crystal & symmetry & system & functional & remark & volume [Å³/atom] & experiment \\
\hline
hexagonal VW₂AlC₂ & P6₃/mmc & - & PET-OMat-S (machine-learned potential) & - & 12 & - \\
NaBrF2 & R-3m & - & r²SCAN & - & 18 & - \\
monoclinic Sc₆HfZrO₂ & Cm & - & MACE-MPA-0 (machine-learned potential) & - & 19 & - \\
orthorhombic VCoGe & Pnma & +1% biaxial strain in the (100) plane & GGA-PBEsol & - & 13 & - \\
orthorhombic KLaHf₂O₆ & Amm2 & - & SCAN & - & 14 & - \\
hexagonal LaZnGe & P6₃/mmc & - & rev-vdW-DF2 & - & 23 & - \\
monoclinic Pb₃Be₃S₂Se₄ & Cm & +0.75% uniaxial strain along [010] & PET-OMAD-S (machine-learned potential) & - & 24 & - \\
rhombohedral Pb₂CGe & R3m & -0.75% uniaxial strain along [0001] & r²SCAN & - & 25 & - \\
BaTi2O5 & Pnma & +1.6% uniaxial strain along [010] & GGA-PBEsol & - & 14 & unstrained BaTi2O5 (C2): volume = 12.70 Å³/atom (293 K, diffraction) \\
orthorhombic Hf₂Zr₂CrN₅ & Immm & spins ferromagnetic & r²SCAN & - & 11 & - \\
trigonal Pt₂PdSe₆ & P3̄1m & - & r²SCAN+D3(BJ)-ATM & - & 21 & - \\
rhombohedral TaTiAl₁₀ & R3̄ & - & EAM (force field) & doubtful: it relaxed to a cell whose proportions differ from the given one's by over 8% & 17 & - \\
tetragonal Gd₂InO₂ & I4/mmm & - & GGA-PBEsol & - & 21 & - \\
orthorhombic Ti₃VN₄ & Cmmm & -2.25% biaxial strain in the (001) plane & rMS-RPBEl & - & 9 & - \\
tetragonal LuMn₂Sn₂ & I4/mmm & -1.5% biaxial strain in the (100) plane & MACE-MPA-0 (machine-learned potential) & not the ground state & 20 & - \\
tetragonal Ag₂ZnSiTe₄ & I4̄ & - & SCAN0 & - & 29 & - \\